First-principles data

Calculations on Mg3Hf2TiIr3Ga3 (Imm2) (under biaxial strain of +3.6% in the (001) plane) with r2SCAN meta-GGA yield a theoretical band gap of 1.14 eV.
With DFT (PBEsol), we obtain for YNiB2 (Amm2) (+2.25% [100] uniaxial strain) a mean density of states in a window of roughly ±0.2 eV centred on EF of 0.659 states/eV per atom, a Fermi velocity averaged over the Fermi surface of 2.559 10⁵ m/s, an E(ε) − E(0) of 3.406 meV atom⁻¹ and a uniaxial tensile stress (negative in compression) of 3.614 GPa.
With DFT-LDA, we obtain for K4Na2AsSb (P-6m2) a formation energy per atom of -0.45 eV atom⁻¹.
With DFT (PBEsol), we obtain for La2AlPtGe2 (Pc) a formation energy per atom of -0.89 eV atom⁻¹.
Calculations on LuTiSbO6 (P312) with vdW-DF2 (remark: without LO-TO splitting) yield a maximum zone-center phonon frequency (no LO-TO splitting) of 635 cm⁻¹.
Calculations on Te5Se3O16 (Pm) with PBEsol+D3(BJ) yield a conduction-band effective mass of 0.83 m₀.
With vdW-DF2, we obtain for SbNO (I2_12_12_1) a volume per atom of 21.2 Å3/atom.
With PET-MAD-S 1.6 (machine-learned potential), we obtain for Hf2ZrTiN4 (Cmmm) a volume per atom of 11.3 Å3/atom.
With HSE06 hybrid DFT, we obtain for LaYCN2O2 (P3m1) a theoretical band gap of 5.16 eV.
With HSE06 hybrid DFT, we obtain for KNaLi2S2 (P4mm) a volume per atom of 20.1 Å3/atom.
Calculations on Ag2CuAl (Imm2) (at the lattice parameters of Ag2CuIn) with DFT-LDA yield a theoretical band gap of 0.00 eV.
Calculations on LiCu3TiSe4 (P-43m) with WC yield a theoretical band gap of 1.27 eV. Experiment gives it a band gap of 1.86 eV (powder, diffuse reflectance).
With DFT (PBEsol), we obtain for SrMgAuAg (R3m) an intrinsic resistivity at 300 K of 9.7 μΩ-cm.
Calculations on NiAs-type PtSn (P63/mmc) (+1.6% biaxial strain in the (11-20) plane) with DFT (PBEsol) yield a volume per atom of 20.3 Å3/atom. In the lab, unstrained PtSn (P63/mmc) shows a volume of 19.78 Å³/atom (diffraction).
Calculations on HfZrP2S2 (Imm2) with HSE06 hybrid DFT yield a formation energy per atom of -1.44 eV atom⁻¹.
With DFT (PBEsol), we obtain for ZnIn2HfO6 (R3) a direction-averaged hole mass mh (harmonic mean) of 1.491 m₀, a shear modulus (VRH average) of 54.10 GPa, an E_Hill of 146.1 GPa, an elastic stiffness constant C11 of 277.1 GPa and an elastic stiffness constant C12 of 150.1 GPa.